DFT results

- MgHg3SSe2Te (space group Cm): SevenNet-l3i5+D3(BJ) (machine-learned potential) (remark: without LO-TO splitting) highest phonon wavenumber at q = 0 (without LO–TO splitting) 319 1/cm
- rhombohedral Mg3AlGaSe6 (space group No. 160), +3% strain applied along the [1-100] axis: HSE06+D3(BJ) calculated minimum vertical band gap 0.570 eV
- orthorhombic Ti3WPd2 (space group No. 65), at 4.5 GPa: DFT (PBEsol) V/N 15 Å³ per atom
- monoclinic Y4S4TeSe (space group No. 12): PET-OMat-S (machine-learned potential) polycrystalline transverse sound velocity 2.428 km/s, elastic Debye temperature θD 261.9 K
- monoclinic ZrTi3Si4 (space group No. 8), +1% strain applied along the [100] axis: DFT (PBEsol) softest optical mode frequency at q = 0 (negative if unstable) 159.2 1/cm
- monoclinic HfTa3Rh4 (space group No. 8): DFT (PBEsol) unit-cell edge length a 5.738 Å, lattice parameter b 9.096 Å, lattice parameter c 5.361 Å, calculated density 14.79 g/cc, average nearest-neighbor distance 2.624 Å, conventional unit cell angle β 114.6 degrees
- orthorhombic Ti2N2O (space group No. 36): DFT (PBEsol) ε(0) 12
- B19 TiPt (space group Pmma): optB86b-vdW ΔEf -0.9 eV/atom
- CuAlS2 (space group P-4m2): DFT (PBEsol) ΔEf -0.8 eV/atom
- ZrHf2S2Se4 (space group P-3m1): AK13 directionally averaged hole effective mass (harmonic mean) 0.362 m_e
- rhombohedral KMg4As3 (space group No. 166): DFT (PBEsol) elastic Debye temperature θD 327.4 K
- BeHg2ZnS4 (space group P3m1): MS-PBEl directionally averaged hole effective mass (harmonic mean) 0.345 m_e
- cubic ScLaCuGa (space group No. 216): HSE06 hybrid DFT C44 30.20 GPa, polycrystalline Poisson's ratio ν (Hill average) 0.308, polycrystalline P-wave velocity 4.243 km/s, polycrystalline transverse sound velocity 2.233 km/s, elastic Debye temperature θD 263.7 K
- tetragonal Au2HgPbTe4 (space group No. 121): r2SCAN meta-GGA DOS within ~0.2 eV of EF 0.349 states/eV per atom
- L10 NiFe (space group P4/mmm), +1.5% biaxial strain in the (110) plane: LDA+SOC total magnetic moment per atom 1.6 μ_B/atom [experimental value: unstrained Fe0.5Ni0.5 (alloy, Fm-3m): saturation moment per atom = 1.56 μB (single crystal, 300 K, disordered, volume magnetization)]
- orthorhombic GeO2 (space group No. 72), at 6 GPa: DFT-LDA (remark: doubtful: it relaxed to a cell whose proportions differ from the given one's by over 8%) V/N 11 Å³ per atom [experimental value: GeO2 (P42/mnm) at ambient pressure: volume = 9.20 Å³/atom (diffraction)]
- tetragonal Y3Ni2Au (space group No. 123): PET-OMat-S (machine-learned potential) modulus of rigidity (Hill average) 32.76 GPa, E_Hill 87.03 GPa, C11 128.0 GPa, C12 61.51 GPa, C13 61.84 GPa, C33 135.0 GPa
- trigonal Ta2VC3 (space group No. 164): PET-OMAD-S (machine-learned potential) C44 216.1 GPa, polycrystalline Poisson's ratio ν (Hill average) 0.260, polycrystalline P-wave velocity 6.619 km/s, polycrystalline transverse sound velocity 3.770 km/s, elastic Debye temperature θD 574.7 K
- fluorite-type SrCl2 (space group No. 225), biaxial ε∥ = -1.2%, (111) plane: G0W0+BSE Eb^exc of the direct-exciton ground state 0.766 eV, 589 nm refractive index with excitonic contributions included 1.793 [experimental value: unstrained SrCl2 (Fm-3m): refractive index = 1.65 (at 589 nm)]
- ZrSn2S2Se4 (space group P3m1): DFT-LDA calculated Eg 0.3 eV
- MgSnP2O8 (space group C2/m), -1.5% biaxial strain in the (100) plane: HSE06 hybrid DFT calculated Eg 5.0 eV
- Y2PdAg (space group P4/mmm), +2% biaxial strain in the (110) plane: r2SCAN meta-GGA strain perpendicular to the (110) plane -1.959 %
- Cs3Bi2Br9 (space group P-3m1), +3% biaxial strain in the (0001) plane: rev-vdW-DF2 strain energy Es 4.841 meV atom⁻¹, half-trace of the in-plane stress tensor (compression negative) 0.604 GPa
- monoclinic CdAu2GeS2Se2 (space group No. 5): DFT (PBEsol) softest optical mode frequency at q = 0 (negative if unstable) 33.37 1/cm